ordered Sn0.5Ge0.5O (space group R-3m, no. 166)
functional: MACE-MPA-0 (machine-learned potential)
volume per atom: 15 Å3/atom

ScGe2SbTe5 (space group P3m1), -0.5% biaxial strain in the (0001) plane
functional: rev-vdW-DF2
volume per atom: 29 Å3/atom

Mg2CdZn3O6 (space group Cm, no. 8), uniaxially strained by -1.5% along [001]
functional: GGA-PBEsol
volume per atom: 12 Å3/atom

tetragonal AgInS2
functional: PET-OMat-S (machine-learned potential)
volume per atom: 25 Å3/atom
measured: volume = 24.16 Å³/atom (diffraction)

Ni2SSe (space group P-6m2), at 4.5 GPa
functional: GGA-PBE
volume per atom: 14 Å3/atom

ordered Sb2Se0.5Te2.5 (space group P1, no. 1), +0.5% isotropic strain within the (010) plane
functional: LDA
volume per atom: 31 Å3/atom

ordered AlAs0.5Sb0.5 (space group Pmn21, no. 31)
functional: LDA
volume per atom: 25 Å3/atom

LaCrTeO6 (space group P-31c, no. 163)
functional: MACE-MPA-0 (machine-learned potential)
volume per atom: 14 Å3/atom

BaCuTiO4 (space group I4mm, no. 107), P = 8 GPa
functional: GGA-PBEsol
volume per atom: 12 Å3/atom

Ba4Sn3PbO12 (space group Im-3m)
functional: SevenNet-0 (machine-learned potential)
volume per atom: 15 Å3/atom

SnGe2O6 (space group C2, no. 5), +1% isotropic strain within the (010) plane
functional: TPSS
volume per atom: 16 Å3/atom

Ti4SiAl3 (space group Cmmm, no. 65)
functional: r²SCAN
volume per atom: 16 Å3/atom

BaSr2O3 (space group P-3m1), -3% uniaxial strain along [0001]
functional: r²SCAN
volume per atom: 18 Å3/atom

CsCrP2Se7 (space group C2, no. 5), uniaxially strained by +0.5% along [100]
functional: MACE-MPA-0 (machine-learned potential)
volume per atom: 31 Å3/atom

ordered Hf0.5Zr0.5GeO4 (space group P422, no. 89), -1.2% isotropic strain within the (001) plane
functional: GGA-PBEsol
volume per atom: 10 Å3/atom

Sc2InN3 (space group I4/mmm, no. 139), -1% isotropic strain within the (001) plane
functional: GGA-PBE
volume per atom: 12 Å3/atom

SnO (space group Pmn21, no. 31), +1.2% isotropic strain within the (010) plane
functional: optB86b-vdW
volume per atom: 19 Å3/atom
measured: unstrained SnO (P4/nmm): volume = 17.48 Å³/atom (diffraction)

In2GaNAs2 (space group P3m1, no. 156)
functional: GGA-PBEsol
volume per atom: 22 Å3/atom

CdSe (space group Fm-3m), +3.6% uniaxial strain along [111]
functional: GGA-PBE
volume per atom: 24 Å3/atom
measured: unstrained CdSe (P63mc): volume = 28.05 Å³/atom (diffraction)

SrPbTi2O6 (space group Pmm2, no. 25)
functional: GGA-PBEsol
volume per atom: 12 Å3/atom

HfFeGe (space group P-62m, no. 189), -2% isotropic strain within the (10-10) plane
functional: PET-MAD-S 1.6 (machine-learned potential)
volume per atom: 15 Å3/atom

Si2CGe (space group Cm, no. 8), -2.4% isotropic strain within the (010) plane
functional: PET-OMat-S (machine-learned potential)
volume per atom: 15 Å3/atom

ZrMoSe4 (space group P2/m, no. 10)
functional: rev-vdW-DF2
volume per atom: 22 Å3/atom

HfTa5N6 (space group P-6m2, no. 187)
functional: r²SCAN
volume per atom: 11 Å3/atom